Calculated properties

When tetragonal Ag2AlGaSe4 [I-4, no. 82] is calculated with MS2, the volume is 24.6 Å3/atom.

When tetragonal O8TiZr3 [I-42m, no. 121] (-0.75% biaxial strain in the (001) plane) is calculated with MACE-MPA-0 (machine-learned potential), the volume is 11.4 Å3/atom.

When tetragonal LaP2Ru2 [I4/mmm, no. 139] (+1.2% biaxial strain in the (110) plane) is calculated with r²SCAN, the volume is 18.1 Å3/atom.

When orthorhombic C4Hf2NbTa [Imma, no. 74] (Imma order with 46% unlike pairs) is calculated with PET-MAD-S 1.6 (machine-learned potential), the volume is 11.7 Å3/atom.

We ran PET-MAD-S 1.6 (machine-learned potential) on monoclinic GePd2Pt2Si3 [Pm, no. 6] (-3% uniaxial strain along [001]) and found that its volume is 15.1 Å3/atom.

We ran PET-OMAD-S (machine-learned potential) on trigonal K3NaO8S2 [P-3m1, no. 164] (+2.4% biaxial strain in the (10-10) plane) and found that its volume is 15.1 Å3/atom. Experimentally, unstrained K3NaO8S2 (P-3m1) has a volume of 14.59 Å³/atom (diffraction).

We ran r²SCAN on cubic lutetium fluoride [Pm-3m, no. 221] and found that its volume is 18.6 Å3/atom.

When monoclinic Ge7Si [Cm, no. 8] (at 2 GPa) is calculated with GFN1-xTB (tight binding), the volume is 23.4 Å3/atom.